First-principles data

| compound | space group | system | theory | remark | result | experimental value |
|---|---|---|---|---|---|---|
| TaMoIr2 | No. 119 | using the TaFeIr2 cell parameters | MS-B86bl | - | density of states within about 0.2 eV of the Fermi energy 0.760 states/eV per atom; average Fermi velocity 4.517 10⁵ m/s | - |
| SrTbZn2Ga2 | P-3m1 | - | HISS | - | density of states within about 0.2 eV of the Fermi energy 0.294 states/eV per atom; spin polarization near the Fermi level -0.93 %; largest on-site spin moment 6.081 μ_B | - |
| PtPd3Ge2Si2 | No. 38 | using the PtNi3Ge2Si2 cell parameters | TASK | - | density of states within about 0.2 eV of the Fermi energy 0.179 states/eV per atom | - |
| Pd4Ge | No. 65 | - | TM | - | density of states within about 0.2 eV of the Fermi energy 0.441 states/eV per atom | - |
| HfCu5Al4 | P4/mmm | - | optB88-vdW | - | density of states within about 0.2 eV of the Fermi energy 0.364 states/eV per atom | - |
| MoIr | P4/mmm | - | HISS | - | density of states within about 0.2 eV of the Fermi energy 0.332 states/eV per atom; average Fermi velocity 10.14 10⁵ m/s | - |
| Ti2WIn | P4/mmm | - | HSE06 hybrid DFT | - | density of states within about 0.2 eV of the Fermi energy 0.433 states/eV per atom; average Fermi velocity 4.630 10⁵ m/s | - |
| alpha-elemental tantalum | - | (111) plane strained biaxially by -1.5%, remaining dimensions unchanged | DFT-LDA | - | density of states within about 0.2 eV of the Fermi energy 1.345 states/eV per atom; average Fermi velocity 6.057 10⁵ m/s; polarization-averaged intraband plasma energy 9.259 eV; in-plane Drude plasma frequency 9.255 eV; c-axis unscreened plasma energy 9.266 eV; bulk resistivity × MFP, directional mean 4.038 10⁻¹⁶ Ω m² | unstrained Ta (Im-3m): plasma energy 7.2 eV (295 K, Drude fit) |
| Mg4Pt3AuGa2 | No. 5 | ε_biax = +3% in the (001) plane | r2SCAN+SOC | - | density of states within about 0.2 eV of the Fermi energy 0.283 states/eV per atom; energy difference ΔE with respect to the unstrained lattice 16.79 meV/atom; average in-plane stress (σxx + σyy)/2 (tensile > 0) 4.819 GPa | - |
| WSi2C3 | Imm2 | - | HSE06 hybrid DFT | - | density of states within about 0.2 eV of the Fermi energy 0.223 states/eV per atom | - |
| Ni2CuSn | I4/mmm | +2% biaxial strain in the (001) plane | HSE06 hybrid DFT | doubtful: it relaxed to a cell whose proportions differ from the given one's by over 8% | density of states within about 0.2 eV of the Fermi energy 0.380 states/eV per atom; average Fermi velocity 8.819 10⁵ m/s; energy difference ΔE with respect to the unstrained lattice 0.679 meV/atom; average in-plane stress (σxx + σyy)/2 (tensile > 0) -0.064 GPa | - |
| Mg6Ga2N | No. 225 | - | r2SCAN meta-GGA | - | density of states within about 0.2 eV of the Fermi energy 0.407 states/eV per atom | - |
| hcp Mg | P63/mmc | -2.4% uniaxial strain along [11-20] | MS-B86bl | - | density of states within about 0.2 eV of the Fermi energy 0.384 states/eV per atom; average Fermi velocity 9.194 10⁵ m/s; polarization-averaged intraband plasma energy 7.142 eV; bulk resistivity × MFP, directional mean 10.98 10⁻¹⁶ Ω m²; energy difference ΔE with respect to the unstrained lattice 2.717 meV/atom; uniaxial stress (tension positive) -1.371 GPa | - |
| TiV2Ir | No. 216 | - | vdW-DF-cx | - | density of states within about 0.2 eV of the Fermi energy 0.727 states/eV per atom; average Fermi velocity 3.764 10⁵ m/s | - |
| NiCuAl | No. 44 | - | DFT (PBEsol) | - | density of states within about 0.2 eV of the Fermi energy 0.457 states/eV per atom; average Fermi velocity 6.267 10⁵ m/s; GH 56.03 GPa; modulus of elasticity (Hill average) 151.2 GPa; polarization-averaged intraband plasma energy 6.929 eV; bulk resistivity × MFP, directional mean 7.096 10⁻¹⁶ Ω m² | - |
| In3AlSe6 | No. 146 | (0001) plane strained biaxially by +1.5%, remaining dimensions unchanged | r2SCAN+SOC | - | density of states within about 0.2 eV of the Fermi energy 0.083 states/eV per atom; energy difference ΔE with respect to the unstrained lattice 5.703 meV/atom; average in-plane stress (σxx + σyy)/2 (tensile > 0) 2.389 GPa | - |
| Ta2Co | I4/mcm | -3% biaxial strain in the (001) plane, other dimensions held | r2SCAN+SOC | - | density of states within about 0.2 eV of the Fermi energy 0.750 states/eV per atom; energy difference ΔE with respect to the unstrained lattice 52.25 meV/atom; average in-plane stress (σxx + σyy)/2 (tensile > 0) -19.49 GPa | - |
| TaAu5 | No. 12 | (001) plane strained biaxially by +3%, remaining dimensions unchanged | LDA (VWN) | - | density of states within about 0.2 eV of the Fermi energy 0.487 states/eV per atom | - |
| ZrHfNbN3 | No. 156 | ε_biax = -1.5% in the (0001) plane | optPBE-vdW | - | density of states within about 0.2 eV of the Fermi energy 0.358 states/eV per atom; energy difference ΔE with respect to the unstrained lattice 7.443 meV/atom; average in-plane stress (σxx + σyy)/2 (tensile > 0) -6.689 GPa | - |
| molybdenum triboride | No. 166 | ε_biax = +0.8% in the (0001) plane | WC | - | density of states within about 0.2 eV of the Fermi energy 0.119 states/eV per atom | - |
| Y2Sc2Se3S | No. 6 | (001) plane strained biaxially by -3%, remaining dimensions unchanged | DFT-LDA | - | density of states within about 0.2 eV of the Fermi energy 0.272 states/eV per atom; energy difference ΔE with respect to the unstrained lattice 26.64 meV/atom; average in-plane stress (σxx + σyy)/2 (tensile > 0) -7.505 GPa | - |
| TiMoNiAu | P4mm | - | LAK | - | density of states within about 0.2 eV of the Fermi energy 1.197 states/eV per atom; average Fermi velocity 1.843 10⁵ m/s | - |
| Pd5Sn | R32 | - | SCAN+rVV10 | - | density of states within about 0.2 eV of the Fermi energy 0.599 states/eV per atom | - |
| NiIn | No. 191 | using the CuIn cell parameters | DFT-LDA | - | density of states within about 0.2 eV of the Fermi energy 0.566 states/eV per atom; largest on-site spin moment 0.000 μ_B | - |